DFT results

BNaO8Si3 [P-1]; PBE+D3, Reuss's bound, as under hydrostatic pressure; bulk modulus K 68 GPa; vs observed: bulk modulus = 68.7 GPa (triclinic feldspar, B ordered in T1o, high-pressure powder X-ray diffraction)